Compound, Symmetry, Case, measured, Method, Average volume per atom [A^3/atom]
In6WO12, "R-3, no. 148", +1% [11-20] uniaxial strain, unstrained In6WO12 (R-3): volume 12.19 Å³/atom (diffraction), DFT (r2SCAN), 12.4
BaMgTe2O7, "Ama2, no. 40", -3% [100] uniaxial strain, "unstrained BaMgTe2O7 (Ama2): volume 14.04 Å³/atom (296 K, diffraction)", DFT (PBE), 14.5
aluminum nitride (AlN), -, -4.5% biaxial strain parallel to (11-20), unstrained AlN (P63mc): volume 10.43 Å³/atom (diffraction), PBE+D3(BJ), 9.9
PbAl2TiO6, "R32, no. 155", under an applied pressure of 6 GPa, -, CHGNet 0.3.0+D3(BJ) (machine-learned potential), 9.9
silver indium telluride (AgInTe2), "R3m, no. 160", -, AgInTe2 (I-42d): volume 33.02 Å³/atom (diffraction), PBE+D3, 33.7
InAlBi2, P3m1, -, -, rSCAN, 35.6
strontia (SrO), "P4/nmm, no. 129", -, SrO (Fm-3m): volume 14.99 Å³/atom (diffraction), DFT-LDA, 15.4
Ir3Si, "Pm-3m, no. 221", -, -, DFT (r2SCAN), 13.8
In2AlP3, "P-3m1, no. 164", ordered P-3m1 structure with 17% unlike-atom pairs, -, GFN1-xTB (tight binding), 19.1
AlCu, "Pm-3m, no. 221", -, AlCu (C2/m): volume 14.03 Å³/atom (diffraction), DFT (PBEsol), 13.1
WSe3, P6/mmm, -, -, DFT (PBE), 33.0
SrMgOS, "R3m, no. 160", under an applied pressure of 12 GPa, -, DFT (PBE), 15.8
VNbO4, "P21, no. 4", +1% [100] uniaxial strain, -, SevenNet-0 (machine-learned potential), 11.7
HZO (HfZrO4), "Pmmn, no. 59", -, -, DFT (PBEsol), 10.9
Y2SSe2, "P-6m2, no. 187", +2% biaxial strain parallel to (0001), -, PET-OMat-S (machine-learned potential), 31.2
Ge5SSeTe3, "Cm, no. 8", +1% [010] uniaxial strain, -, DFT-LDA, 23.8
quartz (silicon dioxide), "P3221, no. 154", +1.2% biaxial strain parallel to (0001), "unstrained SiO2 (P3221): volume 12.56 Å³/atom (298 K, diffraction)", non-SCC DFTB (tight binding), 12.6
AgCrSeTe, R3m, +3% biaxial strain in the (0001) plane, -, DFT-LDA, 22.8
Ba2AsTaO6, "Fm-3m, no. 225", -, -, TPSS, 14.4
Sr3Ni2Sn4O14, "C2, no. 5", -, -, PBE+U, 15.0
Pb2GeSe3, "P3m1, no. 156", ordered P3m1 structure with 33% unlike-atom pairs, -, PET-MAD-S 1.6 (machine-learned potential), 27.2
InGa2P2As, "P3m1, no. 156", under an applied pressure of 2 GPa, -, GFN1-xTB (tight binding), 23.1
GeSiO4, Cmmm, +1.5% biaxial strain in the (001) plane, -, PET-OMat-S (machine-learned potential), 9.1
InSbI6, "R3, no. 146", -, -, PET-MAD-S 1.6+D3(BJ) (machine-learned potential), 39.8